Simulation summary

crystal  symmetry  system  functional  remark  result  measured
SnSiO₄  #31  (001) biaxial strain, ε = +2.4%  PET-MAD-S 1.6 (machine-learned potential)  -  average volume per atom 10.1 A^3/atom  -
Hf4InAlC2  P-6m2  -  PET-OMat-S (machine-learned potential)  without LO-TO splitting  ω_max(Γ) 596 cm-1  -
RbTe₂Se₆  #166  -  PET-MAD-S 1.6 (machine-learned potential)  -  lowest optical phonon frequency at Γ (imaginary shown as negative) -59.16 cm-1  -
CsAu3Se2  P-3m1  -1.5% biaxial strain in the (10-10) plane  PBEsol  -  average volume per atom 29.2 A^3/atom  unstrained CsAu3Se2 (P-3m1): volume = 29.64 Å³/atom (diffraction)
Hf₄Ni₇Ge₆  #229  under biaxial strain of +4.5% in the (001) plane, other dimensions fixed  r2SCAN  doubtful  E(ε) − E(0) 60.09 meV/atom  -
NiAgSi₄  #123  -  r2SCAN  doubtful: it includes the strain energy of another functional's geometry  formation energy from the elements 0.15 eV per atom  -
GeSb₂Se₄  #166  -  HSEsol  -  calculated E_gap 0.00 eV  -
ZrSiC2  P3m1  +2% biaxial strain in the (0001) plane  r2SCAN  -  average volume per atom 13.7 A^3/atom  -
WCo₂Al  #225  -  PBEsol  -  mean density of states in a window of roughly ±0.2 eV centred on E_F 1.048 states/eV per atom; average Fermi velocity 2.142 10⁵ m/s; spin polarisation near the Fermi level -46.20 %; highest spin magnetic moment among all atomic sites 0.830 μB  -
Ga₃AlAs₄  #8  under biaxial strain of -4.5% in the (010) plane, other dimensions fixed  HSE06@PBE  -  calculated E_g (direct) 1.470 eV  Ga0.75Al0.25As (alloy, F-43m): band gap = 1.81 eV (film, 300 K, direct, reflectivity)
Ta₂W₂CN₃  #44  uniaxial strain ε = +2.4% along [100]  WC  -  mean density of states in a window of roughly ±0.2 eV centred on E_F 0.254 states/eV per atom  -
MoRu₃  #194  (0001) biaxial strain, ε = -1.5%  PBE  -  average volume per atom 13.9 A^3/atom  -
Pb₂AsTaO₆  #38  in the unit cell of Pb₂SbTaO₆  LDA  -  hole eff. mass (directional harmonic avg.) 0.549 mₑ  -
W2Mo2SeTe7  Pm  +2% biaxial strain in the (001) plane  PBE+D3(BJ)  -  maximum distance from W to its first-shell neighbors 2.909 Å; strain component in the direction normal to (001) -2.216 %  -
AgCuHgI₄  #16  (100) biaxial strain, ε = +2.4%  PBE+D3  -  E(ε) − E(0) 1.744 meV/atom; ⟨σ_∥⟩ (tension positive) 0.321 GPa  -
Na₂ZnV₃O₈  #166  -  PBE+U  -  net spin moment 0.21 Bohr magnetons per atom  -
orthorhombic perovskite CaVO₃  -  -  PBE+U  -  length of lattice vector a 5.467 Å; lattice constant b 7.742 Å; c-axis length 5.315 Å  b = 7.543 Å (orthorhombic GdFeO3-type perovskite, four-axes X-ray diffraction, on the paper's own axes)
SnZnO₂  #99  -  rVV10  -  average volume per atom 17.4 A^3/atom  -
SnSSe  -  2D form  PBEsol  -  length of lattice vector a 3.725 Å; mean nearest-neighbor separation 2.626 Å; geometric thickness (center to center of the outermost atoms) 3.062 Å; minimum first-shell distance around S 2.596 Å; maximum distance from S to its first-shell neighbors 2.596 Å  -
MgZn3O4  Pm  +0.75% biaxial strain in the (010) plane  PBEsol  -  average volume per atom 11.9 A^3/atom  -
Ti2GaAl  P4/mmm  -  rVV10  doubtful: it includes the strain energy of another functional's geometry  formation energy from the elements -0.41 eV per atom  -
W₃Mo₂  #69  (001) biaxial strain, ε = -1%  PBEsol  -  mean density of states in a window of roughly ±0.2 eV centred on E_F 0.539 states/eV per atom; ⟨σ_∥⟩ (tension positive) -5.462 GPa  -
AlBNAs  #187  -  LDA  -  elastic tensor component C13 7.07 GPa; elastic tensor component C33 31.85 GPa; elastic tensor component C44 8.15 GPa; isotropic Poisson ratio (VRH) 0.263  -
Ni₃Hg₂Ga  #123  uniaxial strain ε = -0.75% along [110]  PBE  -  length of lattice vector a 2.975 Å; c-axis length 9.948 Å; ρ 12.20 g/cm^3; mean nearest-neighbor separation 2.613 Å; minimum first-shell distance around Ga 2.485 Å; maximum distance from Ga to its first-shell neighbors 2.499 Å  -
TaCo3  Pm-3m  on the lattice of TaRu3  PBE  -  net spin moment 0.46 Bohr magnetons per atom  -
MnO  P42/mmc  -  LDA  not the ground state  net spin moment 1.69 Bohr magnetons per atom  -
orthorhombic BaTiO₃  -  (010) biaxial strain, ε = -0.75%  GLLB-SC  -  m_e* 0.87 mₑ  unstrained BaTiO3 (P4mm): electron mass = 6.5 m_e
CaBrCl  #10  (001) biaxial strain, ε = +1.2%  PBE+D3(BJ)  -  average volume per atom 29.9 A^3/atom  -
Cd₆SeSTe₄  #143  -  r2SCAN  -  m_e* 0.10 mₑ  -
K₃LiO₂  #224  at 16 gigapascals  r2SCAN  -  calculated E_g (direct) 2.794 eV  -
β-quartz SiO₂  -  under biaxial strain of +3% in the (101̄0) plane, other dimensions fixed  Vashishta (force field)  -  E(ε) − E(0) 7.952 meV/atom; ⟨σ_∥⟩ (tension positive) 2.903 GPa  -
GeCSi₁₀  #8  shear strain of +3.38% between the [010] and [001] directions  r2SCAN  -  E(ε) − E(0) 3.805 meV/atom; shearing stress 1.939 GPa  -